| formula | symmetry | system | measured | method | remark | formation energy [eV per atom] |
|---|---|---|---|---|---|---|
| B2 LuIr | Pm-3m | - | formation enthalpy = -171 kJ/mol (298 K, high temperature calorimetry) | PET-OMAD-S (machine-learned potential) | - | -0.81 |
| orthorhombic Si2GeSn | Fmm2 | - | - | TPSS | doubtful: it includes the strain energy of another functional's geometry | 0.18 |
| tetragonal HfNb2N3 | I4/mmm | - | - | PW91 | - | -1.52 |
| TiVC2 | P4/mmm | - | - | PBEsol | - | -0.72 |
| rhombohedral RbTlO2 | R-3m | - | - | LDA | - | -1.29 |
| tetragonal Ga2AlP3 | I-4m2 | - | - | PBEsol | - | -0.46 |
| Al2AsSb | P-4m2 | - | - | PBE+D3(BJ) | - | -0.21 |
| tetragonal TiH2 | - | - | formation enthalpy = -144 kJ/mol (the most negative of five values that differ by 15%) | PBEsol | - | -0.60 |
| cubic HfAu2In | Fm-3m | - | - | PET-OMAD-S (machine-learned potential) | - | -0.43 |
| tetragonal HfZr2CN2 | I4mm | - | - | PBE | doubtful: it includes the strain energy of another functional's geometry | -1.65 |
| tetragonal NiCuAl2 | P4/mmm | - | - | PBE | - | -0.43 |
| TiRh3 | Pm-3m | - | - | LDA | - | -0.65 |
| wurtzite InSb | P6_3mc | B4-type starting model | InSb (F-43m): formation enthalpy = -30.5 kJ/mol | r2SCAN+rVV10 | - | -0.19 |
| tetragonal TiNbAl2 | I-4m2 | - | - | SevenNet-0 (machine-learned potential) | - | -0.35 |
| hexagonal Mo2CGe | P-6m2 | - | - | LDA | - | -0.06 |
| cubic CsCdBr3 | - | - | CsCdBr3 (P63/mmc): formation enthalpy = -743 kJ/mol (powder, 298.1 K, solution calorimetry) | PBE+D3(BJ) | - | -1.46 |
| tetragonal ScInN2 | P4/mmm | - | - | WC | doubtful: it includes the strain energy of another functional's geometry | -0.88 |
| Ti2CN | R3m | - | - | r2SCAN | - | -1.05 |
| trigonal Ti3MoAl2N2 | P3m1 | - | - | WC | doubtful: it includes the strain energy of another functional's geometry | -1.07 |
| CdZnSe2 | P-4m2 | - | - | WC | - | -0.61 |
| γ-TiAl | - | - | formation enthalpy = -72.7 kJ/mol, or -0.377 eV per atom | PBE | - | -0.41 |
| cubic Na4IBr3 | Pm-3m | - | - | PBEsol | - | -1.60 |
| hexagonal ZrWAlC | P-6m2 | - | - | PET-OMAD-S (machine-learned potential) | - | -0.41 |
| cubic TiRh2In | Fm-3m | - | - | PBEsol | - | -0.66 |